At the MACE-MPA-0 (machine-learned potential) level, tetragonal Co6RuPtC2 [P4/mmm] shows an elastic stiffness c44 of 84.17 GPa. Measurements on HfN (Fm-3m) find a C44 of 150 GPa (295 K, neutron scattering), a Poisson's ratio of 0.28 (sound velocity) and a Debye temperature of 421 K (B1, calorimetric, computed per mole of metal atoms, not per mole of all atoms, low-temperature specific heat). At the r2SCAN+rVV10 level, rocksalt HfN shows an elastic stiffness c44 of 129.3 GPa, a Poisson's ratio (Voigt–Reuss–Hill average) of 0.252, an aggregate compressional wave velocity V_P of 6.105 km/s, a speed of sound (shear waves, polycrystal) of 3.514 km/s and a Debye temperature Θ_D from the average sound velocity of 514.6 K. According to SevenNet-0 (machine-learned potential), tetragonal FeNi6Al [P4/mmm] has an elastic stiffness c44 of 88.72 GPa, a Poisson's ratio (Voigt–Reuss–Hill average) of 0.360, an aggregate compressional wave velocity V_P of 5.686 km/s, a speed of sound (shear waves, polycrystal) of 2.661 km/s and a Debye temperature Θ_D from the average sound velocity of 399.9 K. According to SevenNet-l3i5 (machine-learned potential), TaW2N3 [P-3m1] has an elastic stiffness c44 of 42.27 GPa, a Poisson's ratio (Voigt–Reuss–Hill average) of 0.365, an aggregate compressional wave velocity V_P of 4.635 km/s, a speed of sound (shear waves, polycrystal) of 2.138 km/s and a Debye temperature Θ_D from the average sound velocity of 331.0 K. At the DFT (PBE) level, cubic Li3Pb [Fm-3m] shows an elastic stiffness c44 of 31.33 GPa and a Poisson's ratio (Voigt–Reuss–Hill average) of 0.218. According to SevenNet-l3i5 (machine-learned potential), tetragonal Ba2TaSnO6 [P4/mmm] has an elastic stiffness c44 of 62.14 GPa, a Poisson's ratio (Voigt–Reuss–Hill average) of 0.259, an aggregate compressional wave velocity V_P of 5.220 km/s, a speed of sound (shear waves, polycrystal) of 2.977 km/s and a Debye temperature Θ_D from the average sound velocity of 395.7 K. At the WC level, B2 MgSc [Pm-3m] shows an elastic stiffness c44 of 55.51 GPa and a Poisson's ratio (Voigt–Reuss–Hill average) of 0.259. According to DFT (PBEsol), B2 RhAl [Pm-3m] has an elastic stiffness c44 of 119.2 GPa, a Poisson's ratio (Voigt–Reuss–Hill average) of 0.297, an aggregate compressional wave velocity V_P of 6.483 km/s, a speed of sound (shear waves, polycrystal) of 3.481 km/s and a Debye temperature Θ_D from the average sound velocity of 490.1 K. According to PET-OMAD-S (machine-learned potential), tetragonal YSc2GaN4 [I4/mmm] has an elastic stiffness c44 of 117.8 GPa, a Poisson's ratio (Voigt–Reuss–Hill average) of 0.237, an aggregate compressional wave velocity V_P of 7.986 km/s, a speed of sound (shear waves, polycrystal) of 4.689 km/s and a Debye temperature Θ_D from the average sound velocity of 682.5 K. According to PET-MAD-S 1.6 (machine-learned potential), TaSi [I41md] has an elastic stiffness c44 of 112.9 GPa, a Poisson's ratio (Voigt–Reuss–Hill average) of 0.251, an aggregate compressional wave velocity V_P of 5.383 km/s, a speed of sound (shear waves, polycrystal) of 3.106 km/s and a Debye temperature Θ_D from the average sound velocity of 400.4 K. According to MACE-MPA-0 (machine-learned potential), tetragonal YSiGeNbS8 [I-4m2] has an elastic stiffness c44 of 33.56 GPa, a Poisson's ratio (Voigt–Reuss–Hill average) of 0.321, an aggregate compressional wave velocity V_P of 5.408 km/s, a speed of sound (shear waves, polycrystal) of 2.776 km/s and a Debye temperature Θ_D from the average sound velocity of 328.1 K. At the DFT (PBE) level, Ge [Pm-3m] (at 10 GPa) shows an elastic stiffness c44 of 8.89 GPa. At the r2SCAN meta-GGA level, L12 PdAu3 [Pm-3m] shows an elastic stiffness c44 of 30.26 GPa, a Poisson's ratio (Voigt–Reuss–Hill average) of 0.441, an aggregate compressional wave velocity V_P of 3.295 km/s, a speed of sound (shear waves, polycrystal) of 1.068 km/s and a Debye temperature Θ_D from the average sound velocity of 141.3 K. At the PET-OMat-S (machine-learned potential) level, hexagonal Ti3Ir3GeSi2 [P-62m] shows an elastic stiffness c44 of 83.32 GPa, a Poisson's ratio (Voigt–Reuss–Hill average) of 0.321, an aggregate compressional wave velocity V_P of 5.428 km/s, a speed of sound (shear waves, polycrystal) of 2.785 km/s and a Debye temperature Θ_D from the average sound velocity of 376.5 K. At the PET-OMAD-S+D3(BJ) (machine-learned potential) level, trigonal Hf3S5Se [P3m1] shows an elastic stiffness c44 of 20.48 GPa and a Poisson's ratio (Voigt–Reuss–Hill average) of 0.216. According to SevenNet-0 (machine-learned potential), tetragonal CSi7 [P-4m2] has an elastic stiffness c44 of 56.07 GPa, a Poisson's ratio (Voigt–Reuss–Hill average) of 0.316, a Vickers hardness (empirical model) of 6.269 GPa, an aggregate compressional wave velocity V_P of 7.844 km/s, a speed of sound (shear waves, polycrystal) of 4.065 km/s and a Debye temperature Θ_D from the average sound velocity of 524.5 K. At the PET-OMat-S (machine-learned potential) level, tetragonal Fe2Co2Pd3 [I4mm] shows an elastic stiffness c44 of 89.88 GPa. According to PET-OMat-S (machine-learned potential), rhombohedral GaAlP2 [R3m] has an elastic stiffness c44 of 43.38 GPa, a Poisson's ratio (Voigt–Reuss–Hill average) of 0.242, a Vickers hardness (empirical model) of 7.360 GPa, an aggregate compressional wave velocity V_P of 6.741 km/s, a speed of sound (shear waves, polycrystal) of 3.930 km/s and a Debye temperature Θ_D from the average sound velocity of 471.4 K. At the PET-OMat-S (machine-learned potential) level, trigonal Hg4SSeTe2 [P3m1] shows an elastic stiffness c44 of 11.81 GPa, a Poisson's ratio (Voigt–Reuss–Hill average) of 0.343, an aggregate compressional wave velocity V_P of 2.734 km/s, a speed of sound (shear waves, polycrystal) of 1.337 km/s and a Debye temperature Θ_D from the average sound velocity of 139.5 K. At the PET-OMat-S (machine-learned potential) level, hexagonal NiPd [P-6m2] shows an elastic stiffness c44 of 44.49 GPa, a Poisson's ratio (Voigt–Reuss–Hill average) of 0.360, an aggregate compressional wave velocity V_P of 4.948 km/s, a speed of sound (shear waves, polycrystal) of 2.312 km/s and a Debye temperature Θ_D from the average sound velocity of 326.9 K. Experimentally, Al0.5Ga0.5Sb (alloy, F-43m) has a Knoop hardness of 335 kgf/mm² (polycrystal). At the CHGNet 0.3.0 (machine-learned potential) level, tetragonal GaAlSb2 [P-4m2] shows an elastic stiffness c44 of 8.18 GPa, a Poisson's ratio (Voigt–Reuss–Hill average) of 0.436, a Vickers hardness (empirical model) of 0.851 GPa, an aggregate compressional wave velocity V_P of 3.248 km/s, a speed of sound (shear waves, polycrystal) of 1.091 km/s and a Debye temperature Θ_D from the average sound velocity of 119.2 K. At the MACE-MPA-0 (machine-learned potential) level, tetragonal FeCoB2 [I-4m2] shows an elastic stiffness c44 of 196.4 GPa. According to PET-OMAD-S+D3(BJ) (machine-learned potential), trigonal PbCdI4 [P3m1] has an elastic stiffness c44 of 9.59 GPa and a Poisson's ratio (Voigt–Reuss–Hill average) of 0.314. At the PET-OMat-S (machine-learned potential) level, trigonal TaSi2C2Sn [P3m1] shows an elastic stiffness c44 of 3.14 GPa. At the SevenNet-l3i5 (machine-learned potential) level, V4S7Se [R3m] shows an elastic stiffness c44 of 12.76 GPa. At the MACE-MPA-0 (machine-learned potential) level, ScGa3B4O12 [R32] shows an elastic stiffness c44 of 42.01 GPa, a Poisson's ratio (Voigt–Reuss–Hill average) of 0.333, an aggregate compressional wave velocity V_P of 7.854 km/s, a speed of sound (shear waves, polycrystal) of 3.932 km/s and a Debye temperature Θ_D from the average sound velocity of 617.0 K. According to MACE-MPA-0 (machine-learned potential), defect chalcopyrite CdIn2Te4 has an elastic stiffness c44 of 18.56 GPa, a Poisson's ratio (Voigt–Reuss–Hill average) of 0.282, an aggregate compressional wave velocity V_P of 2.773 km/s, a speed of sound (shear waves, polycrystal) of 1.527 km/s and a Debye temperature Θ_D from the average sound velocity of 151.9 K. At the MACE-MPA-0 (machine-learned potential) level, tetragonal Fe4CoPtNi2 [P4/mmm] shows an elastic stiffness c44 of 110.7 GPa. According to DFT (PBEsol), Ga4PAs2Sb [P3m1] has an elastic stiffness c44 of 31.79 GPa, a Poisson's ratio (Voigt–Reuss–Hill average) of 0.259, a Vickers hardness (empirical model) of 5.693 GPa, an aggregate compressional wave velocity V_P of 4.742 km/s, a speed of sound (shear waves, polycrystal) of 2.705 km/s and a Debye temperature Θ_D from the average sound velocity of 312.8 K. At the DFT (PBE) level, PbGe2Se3 [P-3m1] shows an elastic stiffness c44 of 51.86 GPa, a Poisson's ratio (Voigt–Reuss–Hill average) of 0.217, an aggregate compressional wave velocity V_P of 3.973 km/s, a speed of sound (shear waves, polycrystal) of 2.387 km/s and a Debye temperature Θ_D from the average sound velocity of 268.8 K. According to SevenNet-l3i5 (machine-learned potential), Fe2Pd [P-6m2] has an elastic stiffness c44 of 48.68 GPa, a Poisson's ratio (Voigt–Reuss–Hill average) of 0.372, an aggregate compressional wave velocity V_P of 5.198 km/s, a speed of sound (shear waves, polycrystal) of 2.347 km/s and a Debye temperature Θ_D from the average sound velocity of 330.8 K. According to GFN1-xTB (tight binding), tetragonal InGa2ScN4 [P-42m] has an elastic stiffness c44 of 29.19 GPa.